Simulation summary

crystal, symmetry, system, lab value, method, remark, result
perite (PbBiO2Cl), -, -, -, hybrid DFT (HSE06), -, formation energy -1.24 eV per atom
Li2In2SiS6, "Cc, monoclinic", with r2SCAN cell and atomic positions, band gap = 3.61 eV, PBEsol with ACBN0's U's, -, calculated band gap 3.33 eV
C40 CrSi2, P6222, -, volume = 12.02 Å³/atom (diffraction), r2SCAN-L, -, volume 11.7 Å³ per atom
BaNiF4 (barium nickel fluoride), "Cmc21, orthorhombic", -, a = 4.14 Å (on the paper's own axes), r2SCANh, -, lattice constant a 4.154 Å; lattice constant b 14.420 Å; lattice constant c 5.783 Å
Ca5(BO3)3F, "Cm, monoclinic", -, -, HSEsol, -, formation energy -3.16 eV per atom
ZrCl4 (zirconium(IV) chloride), "P2/c, monoclinic", -, volume = 27.82 Å³/atom (diffraction), "MACE-MPA-0 (a learned potential that was trained on PBE), at its own relaxed structure and not DFT's", -, volume 36.3 Å³ per atom
C15 CaAl2, Fd-3m, -, "Young's modulus = 85.5 GPa (nanoindentation), C11 = 97 GPa", DFT (r2SCAN), -, isotropic shear modulus 46.0 GPa; isotropic Young's modulus 111 GPa; isotropic Poisson's ratio 0.202; elastic constant C11 125 GPa; elastic constant C12 30.3 GPa; elastic constant C13 30.3 GPa
Ni2VGa, "Fm-3m, cubic", -, volume = 12.23 Å³/atom (diffraction), vdW-DF3-opt2, -, volume 11.9 Å³ per atom
AuCl3, P21/c, -, "a = 6.57, b = 11.04, c = 6.44 Å (X-ray cell quoted from Acta Cryst. 11, on the paper's own axes)", PBE0, -, lattice constant a 7.289 Å; lattice constant b 11.764 Å; lattice constant c 6.953 Å; cell angle β 115.35 degrees
HgSb4S8, C2/c, -, "band gap = 1.68 eV (powder, diffuse reflectance absorption edge)", SCAN, -, calculated band gap 1.27 eV
Co2MnSn, Fm-3m, -, volume = 13.57 Å³/atom (diffraction), DFT-PBE, -, volume 13.4 Å³ per atom
Na3Sn2ClF6, "R-3c, rhombohedral", with r2SCAN cell and atomic positions, optical gap = 3.88 eV (UV-vis-NIR diffuse reflectance edge), "r2SCAN with independent particles and HSE06's gap, where absorption reaches 1 per μm", "by direct transitions alone, 0.24 eV above the indirect gap", calculated optical gap 4.47 eV
GdMnO3, Pnma, -, volume = 11.59 Å³/atom (diffraction), DFT-PBE, -, volume 11.8 Å³ per atom
Ag2CrO4 (silver(I) chromate), "Pnma, orthorhombic", -, "formation enthalpy = -728.36 kJ/mol, or -1.0784 eV/atom", DFT (LDA), -, formation energy -1.24 eV per atom
MoI2, Cmce, -, -, hybrid DFT (HSE06), it relaxed far from the starting structure, spin moment of Mo 0.00 μB
zinc-blende CuCl, F-43m, -, zone-centre TO phonon = 172 cm⁻¹ (zincblende), revPBE+D3, -, TO phonon at Γ 170 cm⁻¹
rhombohedral tetracesium lead hexabromide, -, -, "Cs4PbBr6 (R-3c): highest zone-centre phonon = 126 cm⁻¹ (film, Raman spectroscopy)", HSEsol, without LO-TO splitting, highest zone-center phonon 125 cm⁻¹
LaB6 (lanthanum hexaboride), "Pm-3m, cubic", -, "Young's modulus = 400 GPa, Poisson's ratio = 0.2, C11 = 453.3 GPa (single crystal, 300 K, sound velocity), C12 = 18 GPa (single crystal, 200 K, ultrasonic)", revPBE+D3, -, isotropic shear modulus 139 GPa; isotropic Young's modulus 332 GPa; isotropic Poisson's ratio 0.195; elastic constant C11 496 GPa; elastic constant C12 23.8 GPa; elastic constant C13 23.8 GPa
Zr5Sn3, "P63/mcm, hexagonal", -, "formation enthalpy = -569.6 kJ/mol, or -0.7379 eV/atom (direct synthesis calorimetry)", hybrid DFT (HSE06), -, formation energy -0.68 eV per atom
OsO2, P42/mnm, -, -, SCAN, -, spin moment of Os 0.41 μB
La2MgTiO6, P21/c, -, -, hybrid DFT (HSE06), -, formation energy -3.40 eV per atom
CaTaO2N (calcium tantalum oxynitride), "Pmc21, orthorhombic", -, -, MS2, -, volume 12.2 Å³ per atom
tetragonal tungsten disilicide, -, -, "C33 = 552.3 GPa, C44 = 211.6 GPa, C66 = 217.5 GPa", BEEF-vdW, -, elastic constant C33 541 GPa; elastic constant C44 204 GPa; elastic constant C66 206 GPa
B2 RuGa, -, -, volume = 13.64 Å³/atom (diffraction), r2SCANh, -, volume 13.4 Å³ per atom
GdPt2, "Fd-3m, cubic", -, -, BEEF-vdW, -, spin moment of Gd 6.93 μB
NdScO3 (neodymium scandate), "Pnma, orthorhombic", -, "a = 5.776, b = 8.003, c = 5.576 Å (orthorhombic perovskite, Pnma setting, powder X-ray diffraction, on the paper's own axes)", PBE+D3, -, lattice constant a 5.799 Å; lattice constant b 8.017 Å; lattice constant c 5.572 Å
alpha-Bi2O2(SeO3), "Aem2, orthorhombic", -, -, HSE06+D3, -, electronic permittivity 4.49
Cr2N (dichromium nitride), "P-31m, trigonal", -, "a = 4.8, c = 4.47 Å (ε, hexagonal)", revPBE, -, lattice constant a 4.809 Å; lattice constant c 4.511 Å
Li2B4O7 (LTB), "I41cd, tetragonal", -, "static permittivity = 9.5 (single crystal, (110) cut, <001> propagation SAW substrate)", revPBE+D3, -, static dielectric constant 10.4
filled skutterudite LaFe4Sb12, -, -, -, DFT-PBEsol, -, elastic constant C33 215 GPa; elastic constant C44 49.8 GPa; elastic constant C66 49.8 GPa
jacobsite (Mn ferrite), -, -, "a = 8.5 Å (spinel, bulk)", PBE0, -, lattice constant a 8.508 Å
TlPbI3 (thallium lead iodide), "Cmcm, orthorhombic", r2SCAN+rVV10 optimized structure, band gap = 2.3 eV, DD-RSH-CAM with spin-orbit coupling, -, calculated band gap 2.41 eV